Calculated properties

* orthorhombic AgPd2Ca2 (Immm), (001) surface: PET-MAD, on structures that it relaxed and DFT didn't (remark: on (001), nearest to Ca and Pd) dissociation barrier of adsorbed H2O (MLIP, on MLIP-relaxed structures) 0.24 eV, transition-state energy for H2O dissociation (MLIP energies and geometries) -0.67 eV, machine-learned force field (MLFF) energy of side-by-side H2O dissociation products at MLFF-optimized geometries -2.28 eV
* monoclinic Cd7Cu16PbSi8S32 (Cm), (110) surface: DFT-r2SCAN surface energy per unit area 0.27 J/m^2
* cubic Al3GaAs4 (P-43m): DFT-r2SCAN formation energy -0.58 eV/atom
* cubic TcTi (Pm-3m), (221) surface: DFT-r2SCAN surface energy per unit area 2.88 J/m^2
* cubic TcReTa2 (Fm-3m): DFT-r2SCAN crystal density 16.69 g cm⁻³, energy above the convex hull of competing phases -2 meV/atom, cohesive energy of the solid 7.97 eV/atom, DOS at EF 0.24 per eV per atom
* tetragonal Hg4Te3Se (I-42m): DFT-HSE06 computed band gap 0.00 eV
* Li2HgSiO4 (I-42m): DFT-r2SCAN magnetic moment per atom 0.00 Bohr magnetons per atom
* ullmannite-type IrSbSe (P213), (100) surface: r²SCAN+rVV10 E_vac − E_VBM 5.13 eV
* Hf4Al3C6 (P63/mmc): DFT-r2SCAN elastic shear modulus 178 GPa, Young's modulus 420 GPa
* orthorhombic CdHg2Te2S (Cmc21), beryllium in an interstitial position: r²SCAN+rVV10 change in total magnetic moment of the cell on adding one Be atom 0.00 μ_B
* rhombohedral La2OSeF2 (R-3m), neutral vacant lanthanum site: DFT-r2SCAN change in net spin moment caused by a single vacancy 1.86 μ_B
* hexagonal ZnBaOTe (P63mc): evGW0 computed band gap 3.65 eV
* Sr16Y7InTa8O48 (I4/m): DFT-HSE06 computed energy gap including spin-orbit interaction 5.43 eV
* ReCd8Zn7Si16P32 (C2): DFT-r2SCAN maximum on-site magnetic moment 0.30 μ_B, volume magnetization μ0M 0.00 T, lowest energy among non-FM spin configurations, referenced to FM -4 meV per magnetic atom
* Cu2GaAlO4 (P-3m1), (10-10) surface: DFT-r2SCAN E_vac − E_VBM 4.92 eV
* BaMo(PO4)2 (C2/m): DFT-HSE06 V/N 14.3 Å3/atom [expt.: volume = 14.06 Å³/atom (diffraction)]
* rhombohedral MoSc24Y7O48 (R-3): DFT-r2SCAN (remark: the magnetic order is undecided) maximum on-site magnetic moment 1.70 μ_B, volume magnetization μ0M 0.03 T, lowest energy among non-FM spin configurations, referenced to FM 0.0 meV per magnetic atom
* orthorhombic AgCu2Y2 (Cmmm), (010) surface: DFT-r2SCAN E_ads of OH (r2SCAN) -2.13 eV, chlorine adsorption energy calculated with the r²SCAN functional -2.71 eV, ΔE(Cl*) − ΔE(OH*) computed with r2SCAN -0.578 eV
* monoclinic PtCa2N2 (C2/m): r²SCAN+rVV10 V/N 14.6 Å3/atom
* orthorhombic Mg7Tm (Cmcm), (001) surface: DFT-r2SCAN adsorption energy of the undissociated H2 molecule with the r²SCAN meta-GGA -0.21 eV
* triclinic In3NiBi12O28 (P1): DFT-r2SCAN B0 92 GPa
* tetragonal GaFe8 (I4/mmm): DFT-r2SCAN formation energy -0.04 eV/atom
* tetragonal Cu4CsSe3 (P4/mmm), (102) surface: DFT-r2SCAN work function Φ 4.26 eV
* monoclinic V4TlO8 (Cm): DFT-HSE06 maximum on-site magnetic moment 1.49 μ_B, volume magnetization μ0M 0.40 T, lowest energy among non-FM spin configurations, referenced to FM 1 meV per magnetic atom